Computed values

Within MACE-MPA-0 (machine-learned potential), Ta3Al5 in Pmmm (+1.2% biaxial strain in the (010) plane) is found to have a mean atomic volume of 16.4 A^3/atom.
ZrNbF6 in Fm-3m, cubic (+1% equibiaxial strain in (111)) was studied in SevenNet-l3i5 (machine-learned potential), where its mean atomic volume equals 19.1 A^3/atom.
Ni2GeSi in Pmc21, orthorhombic (under uniaxial strain of -3.6% in the [100] direction) was studied in GGA-PBEsol, where its mean atomic volume equals 12.4 A^3/atom.
AlIn3P4 in P-43m, cubic (under uniaxial strain of +2% in the [110] direction) was studied in PET-OMat-S (machine-learned potential), where its mean atomic volume equals 25.1 A^3/atom.
Within PBE+U, LuSbV2O8 in I-4m2, tetragonal is found to have a mean atomic volume of 13.5 A^3/atom.
Ba2Ag2PBi in P-6m2, hexagonal was studied in SevenNet-0 (machine-learned potential), where its mean atomic volume equals 30.7 A^3/atom.
Within PET-OMAD-S+D3(BJ) (machine-learned potential), Li5F3Cl2 in R-3m, rhombohedral (external pressure of 6 GPa) is found to have a mean atomic volume of 9.8 A^3/atom.
Within LDA, InGaTe2 in P3m1, trigonal is found to have a mean atomic volume of 31.7 A^3/atom.
delafossite CuYO2 in R-3m, rhombohedral was studied in GGA-PBEsol, where its mean atomic volume equals 15.0 A^3/atom.
When Na2S (Fm-3m) is measured, the volume is 23.39 Å³/atom (diffraction). Within r²SCAN, sodium sulphide in P63/mmc, hexagonal is found to have a mean atomic volume of 20.0 A^3/atom.
Within MS2, Pt2Pd2GeSi3 in Pm, monoclinic is found to have a mean atomic volume of 15.0 A^3/atom.
Within r²SCAN, Ba2TiRuO6 in P4/mmm, tetragonal (remark: doubtful) is found to have a mean atomic volume of 12.8 A^3/atom.
Within GGA-PBE, Hf3ZrO8 in P-4m2, tetragonal (-2% equibiaxial strain in (100)) is found to have a mean atomic volume of 11.0 A^3/atom.
HfSiC2 in P63mc (-1.6% biaxial strain in the (0001) plane) was studied in SevenNet-0 (machine-learned potential), where its mean atomic volume equals 12.6 A^3/atom.
Mg2TiSiO6 in R3 (-3.6% uniaxial strain along [0001]) was studied in rigid-ion Morse (force field), where its mean atomic volume equals 9.7 A^3/atom.
lanthanum lutetium oxide in P3m1, trigonal (under uniaxial strain of +1.6% in the [0001] direction) was studied in GGA-PBE, where its mean atomic volume equals 14.8 A^3/atom.